DFT results

Task: estimate the r2SCAN result for Be$_2$Ir [I4/mmm, #139].
Answer: mean atomic volume 10.1 Å³/atom

Q: What does r2SCAN+rVV10 give for PdLa$_4$O$_7$ [C2/m, #12]?
A: The mean atomic volume is 15.3 Å³/atom.
When PdLa4O7 (C2/m) is measured, the volume is 15.51 Å³/atom (diffraction).

Task: estimate the r2SCAN result for Pb2MgWO6 [Fm-3m].
Answer: mean atomic volume 12.7 Å³/atom
When Pb2MgWO6 (Pnma) is measured, the volume is 12.88 Å³/atom (diffraction).

Task: estimate the r2SCAN result for MoCu$_3$O$_6$ [P1, #1].
Answer: mean atomic volume 11.2 Å³/atom